Simulation summary

HSEsol run on Pb2Sn2HgS5 (space group Cm) finished: calculated minimum direct band gap = 0.960 eV
HISS+SOC run on CaPd4O8 (space group R-3m) (remark: doubtful) finished: calculated minimum direct band gap = 1.330 eV
PBEsol0 run on Be8CoIrAl2 (space group P-4m2), +1% uniaxial strain along [100] (remark: doubtful: the k-points may have missed a band edge, or a crossing of bands) finished: calculated minimum direct band gap = 1.593 eV
hybrid DFT (HSE06) run on IrInS4 (space group P2/m) finished: calculated minimum direct band gap = 1.800 eV
evGW0@PBEsol run on W2SSeTe2 (space group P3m1) finished: calculated minimum direct band gap = 0.789 eV
DFT-PBEsol run on sodium lanthanum titanate (NaLaTi2O6) (space group P4/mmm), under an applied pressure of 10 GPa finished: calculated minimum direct band gap = 2.219 eV
DFT (LDA) run on InAlSb2 (space group R3m), (0001) plane strained biaxially by -1% finished: calculated minimum direct band gap = 0.219 eV
HISS run on ZrTi4Se10 (space group P-3m1) (remark: doubtful) finished: calculated minimum direct band gap = 1.005 eV
DFT-PBEsol run on BaSrGeAs2 (space group P21) finished: calculated minimum direct band gap = 0.792 eV
DFT-PBEsol run on BiAlCl6 (space group R-3) finished: calculated minimum direct band gap = 3.356 eV
hybrid DFT (HSE06) run on Mg2CuAlTe4 (space group I-42m) finished: calculated minimum direct band gap = 2.519 eV, hole conductivity effective mass (directional harmonic mean) = 0.572 m_e
HSE06+D3 run on thiourea (CH4N2S) (space group Pnma), +2.4% uniaxial strain along [001], other dimensions held finished: calculated minimum direct band gap = 4.747 eV
HSE06+D3 run on CClN (space group Imm2) finished: calculated minimum direct band gap = 7.289 eV, hole conductivity effective mass (directional harmonic mean) = 1.656 m_e
hybrid DFT (HSE06) run on CdSiCl6 (space group R-3) finished: calculated minimum direct band gap = 3.808 eV
DFT (r2SCAN) run on GaInAl2N4 (space group C2/m), ε_[001] = -0.75%, uniaxial finished: calculated minimum direct band gap = 2.774 eV
hybrid DFT (HSE06) run on CaZrN2 (space group I41/amd) finished: calculated minimum direct band gap = 0.934 eV
hybrid DFT (HSE06) run on α-cristobalite silicon dioxide finished: calculated minimum direct band gap = 7.373 eV; vs experimental value: SiO2 (P42/mnm): optical gap 8.75 eV (single crystal, 290 K, optical absorption threshold)
HSE06+D3 run on C26H8Br2F14N2O4 (space group P-1), under an applied pressure of 1 GPa finished: calculated minimum direct band gap = 2.514 eV
DFT-PBEsol run on alpha-cristobalite germanium oxide, (100) plane strained biaxially by +2.4% finished: calculated minimum direct band gap = 3.385 eV; vs experimental value: unstrained GeO2 (rutile, P42/mnm): band gap 4.68 eV
HSE06+D3(BJ) run on Ca2TeCl2 (space group P-3m1) finished: calculated minimum direct band gap = 4.163 eV
GW (G0W0@HSE06) run on Sn2SeTe (space group Pmn21), +1.6% uniaxial strain along [100] finished: calculated minimum direct band gap = 1.098 eV
PBEsol0 run on InGaMgO4 (space group R3m), (0001) plane strained biaxially by +0.8% finished: calculated minimum direct band gap = 4.401 eV
HSE06@PBE run on β-SnSe (space group Cmcm) finished: calculated minimum direct band gap = 0.676 eV; vs experimental value: SnSe (orthorhombic, Pnma): smallest direct gap 1.2 eV (300 K)
HSE06+D3(BJ) run on SnTeS4 (space group P-1), (100) plane strained biaxially by -0.5% finished: calculated minimum direct band gap = 1.482 eV